Simulation summary

tetragonal CsAuBr3 perovskite (I4/mmm)
functional: r2SCAN+rVV10
density ρ: 5.69 g/cm3
decomposition energy ΔE<sub>d</sub> (compound minus competing phases): -48 meV per atom
atomisation energy per atom: 2.83 eV atom⁻¹

K2NiCoF6 (P4/mmm)
functional: a test of r2SCAN+U's magnetic order (no splitting calculated)
average altermagnetic spin splitting (HSE06): 0.000 eV

orthorhombic GaNaH<sub>4</sub> (Cmcm)
functional: HSE
theoretical band gap: 2.50 eV

Pt2Si (I4/mmm), compare: elements
functional: RPBE
volume V from the Hammer–Hansen–Nørskov functional (RPBE): 16.05 Å³ per atom
ΔE<sub>f</sub> (RPBE): -0.709 eV atom⁻¹
expt.: volume = 15.49 Å³/atom (diffraction), formation enthalpy = -213 kJ/mol (298 K)

Rh2TeS2 (Pbcn)
functional: HSE
theoretical smallest direct band-gap energy E<sub>g</sub>,dir: 0.17 eV

rhombohedral MnCN<sub>2</sub> (R-3m)
functional: r²SCAN
theoretical band gap: 1.92 eV
expt.: band gap = 3.4 eV (powder, 295 K, N K-edge X-ray emission and absorption)

tetragonal NbK<sub>2</sub>O<sub>3</sub>F (I4mm)
functional: r²SCAN
theoretical smallest direct band-gap energy E<sub>g</sub>,dir: 3.02 eV

orthorhombic MoLi<sub>2</sub>O<sub>4</sub> (Fddd), no spin
functional: r²SCAN
heat of formation: -2.28 eV atom⁻¹
expt.: MoLi2O4 (R-3): formation enthalpy = -1520 kJ/mol (298.15 K, National Bureau of Standards evaluation of thermochemical measurements)

tetragonal Bi<sub>2</sub>Rh<sub>4</sub>MgY (P4/mmm)
functional: r²SCAN
magnetic moment: 0.00 μB per atom

Ti2O3 (Immm)
functional: GGA-PBEsol
density ρ: 4.65 g/cm3
total DOS at the Fermi energy: 0.46 per eV per atom
expt.: Ti2O3 (trigonal, R-3c): density = 4.6 g/cm³

tetragonal ordered In<sub>0.4</sub>Al<sub>0.6</sub>P (I-4m2)
functional: r2SCAN+rVV10
density ρ: 3.47 g/cm3
decomposition energy ΔE<sub>d</sub> (compound minus competing phases): 14 meV per atom
atomisation energy per atom: 3.99 eV atom⁻¹

rhombohedral Fe<sub>2</sub>CuO<sub>4</sub> (R3m)
functional: r2SCAN+U
density ρ: 5.37 g/cm3
decomposition energy ΔE<sub>d</sub> (compound minus competing phases): 68 meV per atom
total DOS at the Fermi energy: 0.07 per eV per atom
expt.: Fe2CuO4 (phase not stated): density = 5.41 g/cm³

Tl2InNbTe4 (I-42m)
functional: r2SCAN+rVV10
bulk modulus: 22 GPa

tetragonal Cu<sub>5</sub>Mn<sub>2</sub>GeAs<sub>2</sub> (I4/mmm)
functional: r2SCAN+rVV10
magnetic moment: 0.00 μB per atom

Cs4Ba3Mg10P10 (R-3m)
functional: LAK
magnetic moment: 0.00 μB per atom

orthorhombic V<sub>2</sub>Li<sub>5</sub>Si<sub>2</sub>O<sub>10</sub> (Pmm2)
functional: r2SCAN+U
density ρ: 3.08 g/cm3
decomposition energy ΔE<sub>d</sub> (compound minus competing phases): 87 meV per atom

orthorhombic Ta<sub>2</sub>NiO<sub>6</sub> (Immm)
functional: GGA-PBE
theoretical band gap: 0.27 eV

cubic ordered Na<sub>0.125</sub>Li<sub>0.875</sub>F (Fm-3m)
functional: HSE
average volume per atom: 8.7 Å³ per atom

α-VSr<sub>2</sub>O<sub>4</sub>, double counting: following, kelvin: 600
functional: PBEsol+DMFT at 600 K, paramagnetic
paramagnetic DMFT band gap: 0.0 eV
mass enhancement m*/m from DFT+DMFT: 2.4
linear specific-heat coefficient γ (DMFT, per f.u.): 32.3 mJ/(mol K²)
max. long-lived local moment m<sub>z</sub> (DMFT, PM phase): 0.8 Bohr magnetons
highest DMFT-calculated instantaneous local moment along the quantization axis: 1.56 Bohr magnetons
expt.: VSr2O4 (I4/mmm): band gap = 0.2 eV (film, optical conductivity)

hexagonal VTaN<sub>2</sub> (P-6m2)
functional: r²SCAN
G-modulus: 253 GPa
Young's modulus of elasticity: 611 GPa

hexagonal SnNi<sub>2</sub>Hf<sub>2</sub> (P6<sub>3</sub>/mmc)
functional: r²SCAN
average volume per atom: 18.3 Å³ per atom

monoclinic U<sub>4</sub>Si<sub>3</sub> (C2/m)
functional: r²SCAN
heat of formation: -0.33 eV atom⁻¹

hexagonal YCsSe<sub>2</sub> (P6<sub>3</sub>/mmc)
functional: r2SCAN+rVV10
average volume per atom: 31.9 Å³ per atom

orthorhombic GdSeO<sub>3</sub>Cl (Pnma)
functional: r²SCAN
remark: the magnetic order is undecided
magnetic moment: 0.00 μB per atom

tetragonal Ir<sub>4</sub>LuLaP<sub>4</sub> (P4mm)
functional: r²SCAN
average volume per atom: 16.4 Å³ per atom

cubic TaFeBa<sub>2</sub>O<sub>6</sub> (Fm-3m)
functional: HSE
decrease in HSE06 E<sub>g</sub> on switching to the FM configuration: 0.54 eV
HSE06 band gap in the ferromagnetic state: 2.90 eV

Mn2UP2 (I4/mmm)
functional: GGA-PBE
heat of formation: -0.80 eV atom⁻¹

delafossite GaCuO<sub>2</sub>, no spin
functional: r²SCAN
average volume per atom: 10.9 Å³ per atom
expt.: GaCuO2 (R-3m): volume = 11.32 Å³/atom (diffraction)

trigonal ScMn<sub>2</sub>KS<sub>4</sub> (P-3m1), element: Mn
functional: r2SCAN+U+V (U and V by linear response)
r2SCAN+U+V band gap: 3.10 eV

CoFe2S4 (Pban)
functional: r²SCAN
average volume per atom: 21.1 Å³ per atom

triclinic Cu<sub>2</sub>Li<sub>4</sub>Na<sub>3</sub>Cl<sub>11</sub> (P-1)
functional: r²SCAN
magnetic moment: 0.00 μB per atom

orthorhombic OsMgSi<sub>2</sub> (Cmcm)
functional: r²SCAN
density ρ: 7.65 g/cm3
decomposition energy ΔE<sub>d</sub> (compound minus competing phases): 53 meV per atom
atomisation energy per atom: 5.12 eV atom⁻¹
total DOS at the Fermi energy: 0.09 per eV per atom